Calculations on NbCr2CN2 (space group P3m1) with r²SCAN yield a volume of 9.1 Å³/atom.
With PET-MAD-S 1.6 (machine-learned potential), we obtain for Sc3InAl2N6 (space group P4mm) (+0.8% biaxial strain in the (001) plane) a lowest optical phonon at the zone centre (negative if imaginary) of -163.0 cm⁻¹.
Calculations on ordered Cd0.5Zn0.5S0.5Se0.5 (space group P3m1) (-3.6% uniaxial strain along [0001]) with PET-MAD-S 1.6 (machine-learned potential) yield an energy relative to the unstrained cell of 8.172 meV/atom and a uniaxial stress, positive in tension of -2.930 GPa.
Calculations on YTe (space group P-6m2) (+2.25% biaxial strain in the (0001) plane) with SCAN yield a volume of 30.4 Å³/atom. In the lab, unstrained YTe (Fm-3m) shows a volume of 28.57 Å³/atom (diffraction).
Calculations on Ag5CrF8 (space group R-3m) with r²SCAN yield a calculated gap between filled and empty bands at the mesh's k-points, which can be wider than the band gap (0 if under 0.1 eV) of 1.12 eV.
Calculations on Al6PAs2Sb3 (space group P3m1) (+2.25% biaxial strain in the (0001) plane) with DFT-LDA yield a hole mass (harmonic mean over directions) of 0.243 m_e, an energy relative to the unstrained cell of 10.47 meV/atom and a mean in-plane stress, positive in tension of 2.904 GPa.
Calculations on wurtzite CuH (+1% biaxial strain in the (10-10) plane) with r²SCAN yield a calculated smallest direct gap of 1.687 eV.
Calculations on cubic perovskite CaSnO3 with r²SCAN yield a mean electron mass of 0.24 m_e.
Calculations on La5N4Sb (space group C2/m) (-1% biaxial strain in the (010) plane) with GGA-PBEsol yield a volume of 21.7 Å³/atom.
With DFT-LDA, we obtain for ThPdSn (space group F-43m) a lowest optical phonon at the zone centre (negative if imaginary) of 135.0 cm⁻¹.
Calculations on MgNiO2 (space group R-3m) (-1.2% biaxial strain in the (0001) plane) with GGA-PBEsol yield a largest spin moment on one atom of 1.512 μB, an energy relative to the unstrained cell of 2.942 meV/atom and a mean in-plane stress, positive in tension of -4.406 GPa.
With DFT-LDA, we obtain for MoVS4 (space group P-6m2) (at 1 GPa) a density of states within about 0.2 eV of the Fermi level of 0.503 states/eV per atom and a largest spin moment on one atom of 0.000 μB.
With DFT-LDA, we obtain for Co2NiCu2Al5 (space group P4mm) a net moment of 0.01 μB/atom.
With GGA-PBE, we obtain for MoCrSb4 (space group P2) (-2% biaxial strain in the (010) plane) a longest distance from Cr to its first shell of neighbours of 2.700 Å and a strain normal to the (010) plane of 1.667 %.
Calculations on InVP2Br2 (space group P-6m2) with DFT-LDA yield a volume of 21.8 Å³/atom.
With r²SCAN, we obtain for V3Mn3Sn2 (space group Pm) (at 2.5 GPa) (remark: doubtful) a net moment of 0.79 μB/atom.
Calculations on In3NPAs (space group P3m1) with TPSS yield a density of states within about 0.2 eV of the Fermi level of 0.107 states/eV per atom.
With r²SCAN, we obtain for TaN (space group P6_3/mmc) a density of states within about 0.2 eV of the Fermi level of 0.238 states/eV per atom.
With GW (G₀W₀@PBE), we obtain for InAl2P3 (space group P3m1) a calculated smallest direct gap of 2.730 eV.
With MACE-MPA-0 (machine-learned potential), we obtain for TiIr2Al3 (space group P-3m1) an elastic constant C44 of 51.97 GPa, a Poisson's ratio (Hill average) of 0.318, a longitudinal speed of sound in a polycrystal of 4.874 km/s, a transverse speed of sound in a polycrystal of 2.516 km/s and an elastic Debye temperature of 340.1 K.
With GGA-PBE, we obtain for cubic perovskite KMnF3 (no spin) (remark: doubtful: it includes the strain energy of another functional's geometry) an energy relative to the ferromagnetic start of 2670 meV per Mn atom.
Calculations on GeSi2 (space group P-3m1) with GW (G₀W₀@PBE) yield a calculated smallest direct gap of 1.749 eV.
With GGA-PBEsol, we obtain for ordered In0.5GaAl0.5O3 (space group R3) a bulk modulus of 205 GPa.
With B3LYP, we obtain for SnWO5 (space group I4mm) (at 3 GPa) a calculated band gap of 3.86 eV.